Calculated properties

CdZnSb3I [Cc]; PET-MAD-S 1.6+D3(BJ) (machine-learned potential); mean atomic volume: 30.7 Å³ per atom
GeSi2C2Sn [P3m1]; PET-OMat-S (machine-learned potential); mean atomic volume: 15.8 Å³ per atom
NiSi2 (nickel disilicide) [Fm-3m]; DFT (LDA); mean atomic volume: 12.8 Å³ per atom; vs measured: volume 13.17 Å³/atom (diffraction)
marcasite-type ruthenium diarsenide; PET-MAD-S 1.6 (machine-learned potential); mean atomic volume: 16.9 Å³ per atom; vs measured: volume 16.61 Å³/atom (diffraction)
BaSnO2 [P21/c]; SevenNet-l3i5+D3(BJ) (machine-learned potential); mean atomic volume: 19.8 Å³ per atom
InScS3 [P6_3/mmc]; DFT (PBE); mean atomic volume: 23.5 Å³ per atom
WMo [P2/m]; EAM (force field); mean atomic volume: 15.8 Å³ per atom
Sc4InN5 [Immm]; PET-OMat-S+D3(BJ) (machine-learned potential); mean atomic volume: 11.5 Å³ per atom
HfZrSi2Se2 [P4mm]; PET-OMAD-S (machine-learned potential) (remark: doubtful: it relaxed to a cell whose proportions differ from the given one's by over 8%); mean atomic volume: 17.8 Å³ per atom
NaLiCuW2O8 [P1]; LDA+U; mean atomic volume: 10.7 Å³ per atom
TiTaC [R3m]; PET-OMat-S (machine-learned potential); mean atomic volume: 13.6 Å³ per atom
In2AlGaO6 [R3]; DFT (PBE); mean atomic volume: 11.2 Å³ per atom